{"formula": "Pt3MoSi2", "sg": "P4/mmm, tetragonal", "xc": "SevenNet-l3i5 (machine-learned potential)", "elastic constant C11 [GPa]": 193.1, "elastic constant C12 [GPa]": 261.1, "elastic constant C13 [GPa]": 256.5, "elastic constant C33 [GPa]": 335.6, "elastic constant C44 [GPa]": -406.2}
{"formula": "MgSr2Te3", "sg": "P-3m1, trigonal", "case": "P3m1 order with 17% unlike pairs", "xc": "DFT-HSE06", "density [g/cm³]": 4.819, "mean distance to the nearest neighbour [Å]": 3.197, "lattice constant a [Å]": 4.543, "lattice constant c [Å]": 22.46}
{"formula": "InWO4", "sg": "Cmmm, orthorhombic", "case": "-1% uniaxial strain along [010]", "xc": "DFT-r2SCAN", "volume [Å³ per atom]": 12.1}
{"formula": "Y3CoInS7", "sg": "P63", "xc": "PBEsol+DMFT", "remark": "doubtful: the run may have ended in a false, metastable or unconverged electronic or spin state", "largest lasting moment of a d shell in the paramagnet [μB]": 1.031, "largest instantaneous moment of a d shell [μB]": 1.558, "mass enhancement of the quasiparticles": 2.590}
{"formula": "Cu2CdSnSeTe3", "sg": "Cm", "case": "-1% uniaxial strain along [100]", "xc": "DFT-r2SCAN", "longest distance from Te to its first shell of neighbours [Å]": 2.835, "mean transverse strain [%]": 0.311}
{"formula": "Pt7Pd2", "sg": "P-62m", "xc": "PET-OMat-S (machine-learned potential)", "remark": "without LO-TO splitting", "top optical phonon [cm⁻¹]": 184}
{"formula": "BiBaK", "sg": "P-62m, hexagonal", "xc": "DFT-PBEsol", "elastic constant C33 [GPa]": 40.98, "elastic constant C44 [GPa]": 13.93, "Poisson's ratio (Hill average)": 0.260, "longitudinal speed of sound in a polycrystal [km/s]": 2.732, "transverse speed of sound in a polycrystal [km/s]": 1.557, "elastic Debye temperature [K]": 148.9}
{"formula": "Co3Zn2B2", "sg": "Cmmm", "xc": "DFT-r2SCAN", "remark": "doubtful", "shear modulus (Hill average) [GPa]": 88.64, "Young's modulus (Hill average) [GPa]": 227.7, "Poisson's ratio (Hill average)": 0.284, "longitudinal speed of sound in a polycrystal [km/s]": 6.109, "transverse speed of sound in a polycrystal [km/s]": 3.354, "elastic Debye temperature [K]": 518.2}
{"formula": "Zr2InN", "sg": "P63/mmc", "case": "-0.8% biaxial strain in the (0001) plane", "xc": "DFT-r2SCAN", "strain normal to the (0001) plane [%]": 0.669}
{"formula": "SrGeH6", "sg": "Fm-3m, cubic", "xc": "SCAN", "calculated smallest direct gap [eV]": 2.213}
{"formula": "β-Cu2BaS2", "case": "+3.6% shear strain between [001] and [100]", "xc": "DFT-r2SCAN", "calculated band gap [eV]": 0.75, "measured": "unstrained Cu2BaS2 (α, Pnma): band gap = 2.3 eV"}
{"formula": "VNaN2", "sg": "Fd-3m, cubic", "xc": "DFT (LDA)", "volume [Å³ per atom]": 16.4}
{"formula": "CuPtRhTi", "sg": "Pmmm, orthorhombic", "xc": "DFT-HSE06", "remark": "without LO-TO splitting", "top optical phonon [cm⁻¹]": 235}
{"formula": "Zr3Sr4O10", "sg": "I4/mmm, tetragonal", "case": "+1% uniaxial strain along [100]", "xc": "SevenNet-l3i5+D3(BJ) (machine-learned potential)", "volume [Å³ per atom]": 15.1}
{"formula": "PdRuGe2Si2", "sg": "R-3m, rhombohedral", "xc": "DFT-HSE06", "density of states within about 0.2 eV of the Fermi level [states/eV per atom]": 0.325}
{"formula": "α-CF4", "case": "at 3 GPa", "xc": "r2SCAN+D3(BJ)", "volume [Å³ per atom]": 10.4, "measured": "CF4 (C2/c) at ambient pressure: volume = 13.28 Å³/atom (diffraction)"}